DFT results

With DFT-r2SCAN, we obtain for double perovskite La2LiO6Ru (+2% axial strain in the [100] direction) a lattice constant a of 5.656 Å, a lattice constant b of 5.599 Å, a lattice constant c of 9.633 Å, a density of 6.484 g/cm³, a mean distance to the nearest neighbour of 2.058 Å and a shortest distance from Ru to its first shell of neighbours of 1.952 Å. Experimentally, La2LiO6Ru (P21/c) has a = 5.553, b = 5.601 Å (295 K, powder X-ray diffraction, on the paper's own axes).
With DFT-PBEsol, we obtain for Al4Cr3 (I4/mmm) ((001)-plane biaxial strain: -2.4%) a lattice constant a of 2.919 Å, a lattice constant c of 21.31 Å, a density of 4.827 g/cm³, a mean distance to the nearest neighbour of 2.493 Å, a shortest distance from Cr to its first shell of neighbours of 2.396 Å and a longest distance from Cr to its first shell of neighbours of 2.683 Å.
Calculations on Ge3SiSn6 (Imm2) (under 1 GPa pressure) with DFT-r2SCAN yield a lattice constant a of 4.329 Å, a lattice constant b of 4.356 Å, a lattice constant c of 30.96 Å, a density of 5.452 g/cm³, a mean distance to the nearest neighbour of 2.619 Å and a shortest distance from Si to its first shell of neighbours of 2.508 Å.
With DFT-PBEsol, we obtain for GeMn4Si3Sr2 (Amm2) (under 6 GPa pressure) a lattice constant a of 5.549 Å, a lattice constant b of 5.547 Å, a lattice constant c of 10.51 Å, a density of 5.663 g/cm³, a mean distance to the nearest neighbour of 2.477 Å and a shortest distance from Si to its first shell of neighbours of 2.317 Å.
With r²SCAN+rVV10, we obtain for tungsten(IV) oxydichloride (C2/m) (under 6 GPa pressure) a lattice constant a of 11.78 Å, a lattice constant b of 3.764 Å, a lattice constant c of 6.331 Å, a density of 6.662 g/cm³, a mean distance to the nearest neighbour of 2.144 Å and a shortest distance from W to its first shell of neighbours of 1.884 Å. In experiments on WOCl2 (monoclinic) at ambient pressure, the density is 5.92 g/cm³.
With DFT-r2SCAN, we obtain for Sc6Mn3AlGa2C3 (C2/m) a lattice constant a of 9.773 Å, a lattice constant b of 6.411 Å, a lattice constant c of 7.400 Å, a density of 4.650 g/cm³, a mean distance to the nearest neighbour of 2.223 Å and a β of the conventional cell of 101.1 °.
Calculations on AsBi6PSc8 (Immm) ((100)-plane biaxial strain: +0.5%) with DFT-r2SCAN yield a lattice constant a of 8.211 Å, a lattice constant b of 8.385 Å, a lattice constant c of 11.79 Å, a density of 7.037 g/cm³, a mean distance to the nearest neighbour of 2.863 Å and a shortest distance from Bi to its first shell of neighbours of 2.937 Å.
Calculations on B2Ir3 (Imma) (-1% axial strain in the [001] direction) with DFT-r2SCAN yield a lattice constant a of 2.850 Å, a lattice constant b of 5.733 Å, a lattice constant c of 14.37 Å, a density of 16.93 g/cm³, a mean distance to the nearest neighbour of 2.111 Å and a shortest distance from Ir to its first shell of neighbours of 2.062 Å.